Calculated properties

At the RPBE level, rock-salt ScN (Fm-3m) shows a density of states within about 0.2 eV of the Fermi level of 0.020 states/eV per atom.
In experiments on PtS (P42/mmc) at ambient pressure, the volume is 18.36 Å³/atom (diffraction). According to DFT (PBEsol), tetragonal platinum(II) sulfide (at 10 gigapascals) has a volume of 17 Å³ per atom.
In experiments on unstrained FeS2 (Pnnm), the volume is 13.61 Å³/atom (diffraction). At the PET-OMAD-S+D3(BJ) (machine-learned potential) level, orthorhombic iron disulfide (-1.5% uniaxial deformation along [001]) shows a volume of 13 Å³ per atom.
According to AM05, cubic lithium sulfide (+2.4% isotropic strain within the (111) plane) has a hole mass (harmonic mean over directions) of 0.745 m_e, an energy relative to the unstrained cell of 4.871 meV/atom and a mean in-plane stress, positive in tension of 2.024 GPa.
As measured, unstrained Mg (P63/mmc) has a volume of 23.79 Å³/atom (diffraction). At the DFT (r2SCAN) level, alpha-magnesium (+3% isotropic strain within the (0001) plane) shows a volume of 23 Å³ per atom.
At the DFT (r2SCAN) level, L12 Pt₃Pd shows a volume of 15 Å³ per atom.
According to PET-OMat-S (machine-learned potential), cadmium diarsenide (I4₁22, No. 98) (-2.4% isotropic strain within the (001) plane) has a volume of 26 Å³ per atom.
At the MACE-MPA-0 (machine-learned potential) level, TiAlCN (R3m, No. 160) shows a lowest optical phonon at the zone centre (negative if imaginary) of 136.6 cm⁻¹.